Simulation summary

mBJ run on GeZr2O6 (C2, monoclinic), +1% uniaxial strain along [001] finished: theoretical minimum vertical band gap = 6.064 eV
vdW-DF2 run on ZrGe2SiO8 (C2/m, monoclinic) finished: theoretical minimum vertical band gap = 2.080 eV
GGA-PBEsol run on Cd3Se3O10 (P21, monoclinic), -4.5% biaxial strain in the (010) plane finished: theoretical minimum vertical band gap = 3.188 eV; vs lab value: unstrained Cd3Se3O10 (P21): band gap = 4.39 eV (298 K, UV-vis diffuse reflectance)
HSE06@PBE run on Ga3AlN4 (gallium aluminum nitride) (Pm, monoclinic), -1.5% biaxial strain in the (001) plane finished: theoretical minimum vertical band gap = 3.604 eV; vs lab value: Ga3AlN4 (alloy, P63mc): band gap = 3.95 eV (film, 106 nm, 300 K, spectroscopic ellipsometry)
GW (G0W0@PBE) run on rhombohedral barium titanate (R3m, rhombohedral) finished: theoretical minimum vertical band gap = 4.655 eV; vs lab value: BaTiO3 (tetragonal, P4mm): smallest direct gap = 3.05 eV (single crystal, 298 K, from k^2 extrapolation, optical absorption edge)
non-SCC DFTB+LJ (tight binding) run on rhombohedral molybdenum disulfide, -0.5% biaxial strain in the (0001) plane finished: theoretical minimum vertical band gap = 2.272 eV
GLLB-SC run on 3C-silicon carbide (F-43m, cubic), +1.5% biaxial strain in the (001) plane finished: theoretical minimum vertical band gap = 5.465 eV; vs lab value: unstrained SiC (3C, F-43m): smallest direct gap = 5.8 eV (X5v-X1c critical point transition, assigned with band calculation, reflectivity)
HSEsol run on BaPbTiSnO6 (F-43m), -1.2% uniaxial strain along [001] finished: theoretical minimum vertical band gap = 4.293 eV
HSE06@PBE run on Ge3STe2 (P-3m1, trigonal) finished: theoretical minimum vertical band gap = 0.618 eV
GGA-PBE run on Sc3In2N5 (scandium indium nitride) (C2/m, monoclinic), +1% uniaxial strain along [001] finished: theoretical minimum vertical band gap = 1.369 eV
SCAN run on ZrTi3O8 (P2), +0.8% uniaxial strain along [001] finished: theoretical minimum vertical band gap = 3.159 eV
rev-vdW-DF2 run on ZrSn2S2Se4 (P3m1, trigonal) finished: theoretical minimum vertical band gap = 0.774 eV
PBE0@PBE run on SrHfO3 (P4/mbm), -1.5% biaxial strain in the (110) plane finished: theoretical minimum vertical band gap = 6.298 eV; vs lab value: SrHfO3 (Pnma): band gap = 6.1 eV (film, spectroscopic ellipsometry)
PBE+SOC run on wurtzite tin carbide (P63mc, hexagonal) finished: theoretical minimum vertical band gap = 1.212 eV
PBEsol0 run on Cs2SrV4O12 (cesium strontium vanadium oxide) (P4/mmm, tetragonal), +3% uniaxial strain along [001] finished: theoretical minimum vertical band gap = 4.800 eV
PBE0 run on KTaS3 (R3m), at 2 GPa finished: theoretical minimum vertical band gap = 2.989 eV
LDA run on Hf2SiN4 (Cc, monoclinic) finished: theoretical minimum vertical band gap = 2.382 eV
HSE run on Sr2BiTaO6 (strontium bismuth tantalum oxide) (Pmm2, orthorhombic) finished: theoretical minimum vertical band gap = 3.076 eV
HSE06@PBE run on Ge3Si3N8 (R3), +1.6% biaxial strain in the (0001) plane finished: theoretical minimum vertical band gap = 4.381 eV
GGA-PBE run on BaPbTi2O6 (barium lead titanium oxide) (Pm, monoclinic), -1.5% biaxial strain in the (001) plane finished: theoretical minimum vertical band gap = 1.930 eV
rev-vdW-DF2 run on PbZnS2 (lead zinc sulfide) (P-6m2, hexagonal) finished: theoretical minimum vertical band gap = 1.097 eV
HSE run on InScAl2N4 (indium scandium aluminum nitride) (P3m1, trigonal) finished: theoretical minimum vertical band gap = 2.649 eV
GGA-PBEsol run on 2H-aluminum phosphide, -1% biaxial strain in the (0001) plane finished: theoretical minimum vertical band gap = 2.477 eV; vs lab value: unstrained AlP (zincblende, F-43m): smallest direct gap = 3.62 eV (298 K)
HSE06@PBE run on HgZn3S4 (P3m1), +1.5% biaxial strain in the (0001) plane finished: theoretical minimum vertical band gap = 1.774 eV